DFT results

Q: What does LAK give for monoclinic K4Ge(P2S6)2 (C2/c, No. 15)?
A: The atomic volume is 26.3 Å^3/atom.
Experimentally, K4Ge(P2S6)2 (C2/c) has a volume of 25.91 Å³/atom (293 K, diffraction).

Task: estimate the DFT-r2SCAN result for Tl3TaS4 (I-43m).
Answer: atomic volume 29.1 Å^3/atom
Measurements on it find a volume of 28.20 Å³/atom (diffraction).

Q: What does DFT-r2SCAN give for monoclinic K2FeGe3Se8 (P2_1, No. 4)?
A: The atomic volume is 29.6 Å^3/atom.
When K2FeGe3Se8 (P21) is measured, the volume is 28.22 Å³/atom (153 K, diffraction).

Task: estimate the RPBE result for trirutile cobalt antimonate.
Answer: atomic volume 12.1 Å^3/atom
Experiment gives CoSb2O6 (P42/mnm) a volume of 11.14 Å³/atom (diffraction).

Task: estimate the AM05 result for bcc iron.
Answer: atomic volume 10.8 Å^3/atom
In the lab, it shows a volume of 11.84 Å³/atom (diffraction).

Task: estimate the revTPSS result for MgCr2O4 (Cmcm).
Answer: atomic volume 9.3 Å^3/atom
When MgCr2O4 (Fd-3m) is measured, the volume is 10.32 Å³/atom (293 K, diffraction).

Q: What does RPBE give for spinel CdSc2S4?
A: The atomic volume is 23.4 Å^3/atom.

Task: estimate the AM05 result for rhombohedral cesium germanium bromide (R3m, No. 160).
Answer: atomic volume 36.5 Å^3/atom